1. Ti2AgIn (P4mm), +1% uniaxial strain along [100]: LDA c 6.401 Å, mass per unit volume 7.789 g/cm^3, mean nearest-neighbour distance 2.770 Å, smallest first-neighbour distance of titanium 2.715 Å, longest Ti–X distance (X = first-shell neighbor) 3.367 Å, average transverse strain -0.666 %
2. α-trisilicon tetranitride (No. 159), +1.6% biaxial strain in the (10-10) plane: PBE c 5.751 Å, mass per unit volume 3.050 g/cm^3, mean nearest-neighbour distance 1.750 Å, smallest first-neighbour distance of nitrogen 1.743 Å, longest N–X distance (X = first-shell neighbor) 1.778 Å, lattice strain Δd/d_0 of the (10-10) planes -0.997 %; vs measured: unstrained Si3N4 (α, P31c): a = 7.748, c = 5.617 Å (polycrystal, X-ray diffraction), density 3.18 g/cm³ (ceramic, sintered)
3. CdZnSn2Sb4 (I-4), -1% uniaxial strain along [100]: PBE c 13.05 Å, mass per unit volume 5.459 g/cm^3, mean nearest-neighbour distance 2.751 Å, smallest first-neighbour distance of cadmium 2.834 Å, longest Cd–X distance (X = first-shell neighbor) 2.835 Å, average transverse strain 0.351 %
4. CdFeO2 (P4/mmm): PBEsol (remark: doubtful) c 3.130 Å
5. MgCdC12 (P6/mmm): PBEsol (remark: doubtful) c 10.29 Å
6. wurtzite InSb (P63mc), +1.2% uniaxial strain along [11-20]: PBE c 7.686 Å, mass per unit volume 5.348 g/cm^3, mean nearest-neighbour distance 2.872 Å, smallest first-neighbour distance of indium 2.872 Å, longest In–X distance (X = first-shell neighbor) 2.882 Å, average transverse strain -0.324 %; vs measured: InSb (P63mc): a = 4.571, c = 7.522 Å (nanostructure, X-ray diffraction); unstrained InSb (cubic, F-43m): density 5.775 g/cm³ (300 K)
7. tetragonal AgGaRe2 (No. 123), at 8 GPa: r2SCAN (remark: doubtful) c 6.624 Å
8. tetragonal BiOBr (P4/nmm), -0.75% uniaxial strain along [100]: r2SCAN+D3(BJ) c 8.194 Å, mass per unit volume 8.066 g/cm^3, mean nearest-neighbour distance 2.603 Å, smallest first-neighbour distance of oxygen 2.318 Å, longest O–X distance (X = first-shell neighbor) 2.329 Å, average transverse strain 0.321 %; vs measured: unstrained BiOBr (tetragonal, P4/nmm): a = 3.928, c = 8.116 Å, density 8.082 g/cm³ (288 K)